Computed values

1. magnesium aluminum hafnium oxide MgAl2HfO6 (space group P4/mmm, No. 123): MACE-MPA-0 (machine-learned potential) volume 9.7 Å3/atom
2. TaWS2Se2 (space group P3m1, No. 156), +1% biaxial strain in the (0001) plane: PBE+D3(BJ) volume 19.6 Å3/atom
3. ordered Zr0.5Ti0.5Si (space group Pmmm, No. 47): GGA-PBE near-Fermi-level density of states (DOS, window half-width ≈ 0.2 eV) 0.520 states/eV per atom, mean magnitude of the group velocity on the Fermi surface 4.412 10⁵ m/s, G_VRH 35.68 GPa, VRH Young's modulus 97.46 GPa, ν_VRH 0.366, longitudinal sound speed in the polycrystalline material 5.836 km/s
4. α-quartz SiO2 (space group P3221), -0.5% biaxial strain in the (0001) plane: GGA-PBEsol volume 12.7 Å3/atom [observed: unstrained SiO2 (P3221): volume = 13.03 Å³/atom (diffraction)]